Computed values

- Ti2CN (Cm): r2SCAN average volume per atom 9.8 A^3/atom
- RhCoBa3O6 (C2/c): PBE+U average volume per atom 15.5 A^3/atom
- Hf5C4N (R-3m), +2.4% equibiaxial strain in (0001): PBEsol average volume per atom 12.5 A^3/atom
- Pb2CGe (Cm), -3% biaxial strain in the (100) plane: PET-MAD-S 1.6 (machine-learned potential) average volume per atom 23.7 A^3/atom
- MoNbN2 (P-3m1): r2SCAN (remark: doubtful: the cell's symmetry or starting geometry may have kept it from a lower structure) average volume per atom 10.4 A^3/atom
- 3C-RuBaO3, at 8 gigapascals: r2SCAN (remark: doubtful) average volume per atom 12.4 A^3/atom [measured: RuBaO3 (R-3m) at ambient pressure: volume 13.78 Å³/atom (diffraction)]
- NbTa3HfC5 (Imm2), -1.5% equibiaxial strain in (001): PET-OMat-S (machine-learned potential) average volume per atom 11.3 A^3/atom
- In5Sb2As3 (C2): vdW-DF-cx average volume per atom 31.0 A^3/atom
- BiGa (P6_3/mmc): r2SCAN+SOC (remark: doubtful: it relaxed to a cell whose proportions differ from the given one's by over 8%) average volume per atom 27.2 A^3/atom
- TaAs (F-43m): PBEsol average volume per atom 23.7 A^3/atom
- In4AsN3 (P-43m): GFN1-xTB (tight binding) average volume per atom 19.4 A^3/atom
- Sb3N5 (Imm2): r2SCAN average volume per atom 13.5 A^3/atom
- B2 YMg: LDA average volume per atom 25.4 A^3/atom [measured: volume 27.65 Å³/atom (diffraction)]
- AuGaTe2 (C2/m): PBE average volume per atom 25.0 A^3/atom
- B4N3P (P-6m2): PBE+D3(BJ) average volume per atom 10.7 A^3/atom
- AlIn2PSb2 (Cm): PET-OMAD-S (machine-learned potential) average volume per atom 29.1 A^3/atom